Calculated properties

[HSE06] CoGe (Pnma), -2% biaxial strain in the (010) plane: calculated band gap = 0.00 eV; vs measured: unstrained CoGe (P213): band gap 0 eV (metallic, no gap)
[DD-r2SCANH] RaBaSe₂ (R-3m), on the lattice of RaSrSe2: calculated band gap = 3.46 eV